DFT results

Formula; Space group; System; lab value; Method; Remark; Result
Hg5Se2Te3; C2; -; -; PET-OMat-S+D3(BJ) (machine-learned potential); -; "Hill-averaged shear modulus GH 13.16 GPa; polycrystalline Young's modulus (Hill) 35.73 GPa"
α-cristobalite SiO2; P43212; (001) surface, 8.8 Å film; SiO2 (amorphous): ionisation energy = 9.4 eV; PBE+rVV10L; -; valence band maximum below the vacuum level 8.1 eV
CoRhFe2; P4/mmm; -; -; GGA-PBEsol; -; net magnetization 2.1 μ_B/atom
1T-VTe2; P-3m1; sheet, 2 layers; VTe2 (P-3m1): work function = 4.7 eV (film, 1 layer, (001) face, 300 K, synchrotron photoemission); r2SCAN+D3(BJ); -; workfunction 5.0 eV
Al4CuRu; P4/mmm; neutral Ru-on-Cu antisite (Ru_{Cu}), 24-atom cell; -; GGA-PBEsol; -; "average outward displacement of the defect's nearest neighbors -0.001 angstrom; maximum displacement of a host atom from its unrelaxed position 0.112 angstrom"
(010) α-PbO2-type titanium dioxide surface; -; 11.0 Å film; TiO2 (phase not stated): ionisation energy = 7.3 eV; GGA-PBEsol; -; valence band maximum below the vacuum level 7.2 eV
(10-10) NbTiC2 surface; R-3m; 4.5 Å film; -; PET-OMAD-S (machine-learned potential); -; E_surf 4.1 J/m^2
MoTaSe3Te; P3m1; neutral Se self-interstitial (Se_{i}), 24-atom cell; -; rVV10; doubtful: the cells may differ in a second way, such as a distortion that only some of them made, so their differences needn't come from the stated change; electronic density of states near the Fermi level (within about 0.4 eV) 0.347 states/eV per atom
VTiHf2O8; Pm; neutral vacancy on the Hf sublattice (v_{Hf}) (site 2 of 2), 24-atom cell; -; GGA-PBE; -; theoretical widest gap in the density of states around EF 1.812 eV
ZrTiO4; P2/c; (001) surface, 7.7 Å film; -; LDA; -; EA 4.2 eV
(11-20) Cd3MgSSe3 surface; R3m; 4.2 Å film; -; RPBE; -; EA 3.3 eV
(110) NiCoSi surface; F-43m; 9.5 Å film; -; GGA-PBE; -; theoretical E_gap 0.0 eV
GeSi3O8; C2; neutral Cu interstitial defect (Cu_{i}), 24-atom cell; -; LDA; -; "total spin magnetic moment of the cell 1 μB; largest local spin magnetic moment μ_spin 0.299 μB"
(111) L12 Ir3Nb surface; -; 9.1 Å film; -; GGA-PBE; -; workfunction 5.2 eV
CsK3; P4/mmm; (110) surface, 11.3 Å film; -; LDA; -; E_surf 0.2 J/m^2
dhcp Al; P63/mmc; (0001) surface, 4.7 Å film; Al (phase not stated): work function = 4.2 eV (average over surfaces); r²SCAN; -; workfunction 4.2 eV